DFT results

| compound | symmetry | system | theory | remark | result | measured |
|---|---|---|---|---|---|---|
| orthorhombic ordered Mg0.75Zn0.25S | Cmmm, no. 65 | - | GW (G₀W₀@PBEsol) | - | calculated band gap 2.44 eV | - |
| rhombohedral BaPdH2 | R-3m, no. 166 | - | r²SCAN | - | formation energy -0.56 eV/atom | - |
| tetragonal BeAg2SnS4 | I-42m, no. 121 | - | TPSS | doubtful: it includes the strain energy of another functional's geometry | formation energy -0.39 eV/atom | - |
| arsenopyrite-type IrN2 | - | +1.2% equibiaxial strain in (010) | r²SCAN | - | energy relative to the unstrained cell 7.379 meV/atom; mean in-plane stress, positive in tension 10.47 GPa | - |
| Cs2KCo3Se6 | C2/m | +1.2% biaxial strain in the (100) plane | MACE-MPA-0 (machine-learned potential) | without LO-TO splitting | highest zone-center phonon 237 cm-1 | - |
| orthorhombic ordered Ba0.25Sr0.75HN | Imm2, no. 44 | - | HSE | - | calculated band gap 2.30 eV | - |
| monoclinic PbCd2SeTe2 | Cm, no. 8 | -0.75% uniaxial deformation along [010] | r²SCAN | - | calculated smallest direct gap 1.869 eV | - |
| rhombohedral Ni2SnPbO6 | R3, no. 146 | - | HSE | - | formation energy -1.28 eV/atom | - |
| trigonal MgBi2O6 | P-31m, no. 162 | - | r²SCAN | without LO-TO splitting | highest zone-center phonon 568 cm-1 | - |
| InAlO3 | R3m | at 6 GPa | HSE | - | calculated smallest direct gap 4.392 eV | - |
| TaZnGaAl | I-4m2 | - | PBEsol+SOC | doubtful: it includes the strain energy of another functional's geometry | formation energy -0.16 eV/atom | - |
| orthorhombic TiVO4 | Pnc2, no. 30 | - | HSE | - | largest spin moment on one atom 0.864 μB | - |
| monoclinic La3Tl3Se2STe3 | Cm, no. 8 | - | optB88-vdW | - | formation energy -1.42 eV/atom | - |
| orthorhombic Hf4CN3 | Cmmm, no. 65 | lattice fixed to that of Ti4CN3 | r²SCAN | - | mean distance to the nearest neighbour 2.127 Å; mean distance from the Hf site to its 6 nearest neighbours 2.131 Å | - |
| tetragonal MgIn2Te4 | I4/m, no. 87 | - | mBEEF | - | volume 37.2 Å³/atom | - |
| tetragonal ordered PtSe0.75S0.25 | I-42m, no. 121 | - | PET-MAD-S 1.6 (machine-learned potential) | - | formation energy -0.40 eV/atom | - |
| tetragonal KAuSe2 | P4/mbm, no. 127 | - | HSE | - | volume 28.7 Å³/atom | volume = 27.16 Å³/atom (diffraction) |
| orthorhombic Ba2CuS3 | Immm, no. 71 | - | r²SCAN | - | lowest optical phonon at the zone centre (negative if imaginary) 62.93 cm⁻¹ | - |
| Rb2Cs2OBr2 | I4/mmm | - | r²SCAN | - | electron effective mass 0.43 m_e | - |
| tetragonal CoSi2 | I4/mcm, no. 140 | P = 1.5 GPa | GGA-PBEsol | - | calculated band gap 0.00 eV | - |
| CsNaMg2SbAs | Imm2 | - | GGA-PBEsol | doubtful | mean electronic relative permittivity 7.870; long-wavelength refractive index (mean over directions) 2.805 | - |
| trigonal In5AlP4As2 | P3m1, no. 156 | +0.8% equibiaxial strain in (0001) | GW (G₀W₀@HSE06) | - | calculated band gap 1.38 eV | - |
| cubic V3W5 | Im-3m, no. 229 | - | GGA-PBEsol | - | density of states within about 0.2 eV of the Fermi level 0.529 states/eV per atom; shear modulus (Hill average) 108.0 GPa; Young's modulus (Hill average) 287.0 GPa; elastic constant C11 455.6 GPa; elastic constant C12 191.3 GPa; elastic constant C44 94.31 GPa | - |
| monoclinic Sr2As2O2Te2Se | C2/m, no. 12 | - | r²SCAN | doubtful | mean electronic relative permittivity 13.92; long-wavelength refractive index (mean over directions) 3.731 | - |